crystal  symmetry  system  method  remark  result  lab value
CdHgMgS4Zn  Pm  -  DFT-HSE06  -  crystal density 4.709 g/cm^3; average distance from each atom to its closest neighbor 2.429 Å; unit cell dimension a 5.724 Å; lattice constant b 4.041 Å; length of lattice vector c 8.093 Å; conventional-cell β 90.00 deg  -
ε-Cu3Sn  Pmmn  -  DFT-r2SCAN  -  volume per atom 14 Å^3/atom  volume = 14.05 Å³/atom (diffraction)
Cd2GeSe4  I-4  -  WC  without LO-TO splitting  highest Γ-point phonon frequency 281 cm-1  -
GeSi4Sn  I-4m2  (001) plane strained biaxially by -1.5%  DFT-HSE06  -  theoretical bandgap 0.8 eV  -
K2PdO2  Cmc21  -  r2SCAN0  -  theoretical lowest direct band-gap energy E_dir 4.598 eV  -
magnesium tin arsenide (MgSnAs2)  Pna2_1  -  DFT (LDA)  -  heat of formation -0.3 eV/atom  -
KAlSnO4  I-4  -  r2SCAN+D3(BJ)-ATM  without LO-TO splitting  highest Γ-point phonon frequency 843 cm-1  -
BrCl5CsGeTl  Imm2  -  DFT-PBEsol  without LO-TO splitting  highest Γ-point phonon frequency 297 cm-1  -
inverse Heusler Mn2RuSn  F-43m  -  BEEF-vdW  -  volume per atom 16 Å^3/atom  -
Zr2AuAg intermetallic  Cmmm  -  DFT-PBEsol  -  lowest q = 0 optical phonon frequency ν_opt (minus sign if imaginary) 67.53 cm-1; λ 0.745; electron mean free path at 300 K 3.742 nm  -
monoclinic Ag2CO3  -  sheared by +1.5% between the [001] and [010] axes  DFT (LDA)  -  theoretical lowest direct band-gap energy E_dir 1.109 eV  -
YScCS  R3m  -  DFT-r2SCAN  -  heat of formation -1.6 eV/atom  -
L12 Ni3Fe  Pm-3m  +2.4% biaxial strain in the (001) plane  DFT-r2SCAN  -  volume per atom 11 Å^3/atom  unstrained Ni3Fe (Pm-3m): volume = 11.14 Å³/atom (diffraction)
RaSrSTe  R3m  -  PET-MAD-S 1.6 (machine-learned potential)  -  volume per atom 37 Å^3/atom  -
barium hafnium zirconium oxide (Ba3HfZr2O9)  P-3m1  -  MACE-MPA-0 (machine-learned potential)  -  bulk modulus K 153 GPa  -
lithium copper silicide (LiCu2Si)  Fm-3m  -  PET-OMAD-S (machine-learned potential)  without LO-TO splitting  highest Γ-point phonon frequency 440 cm-1  -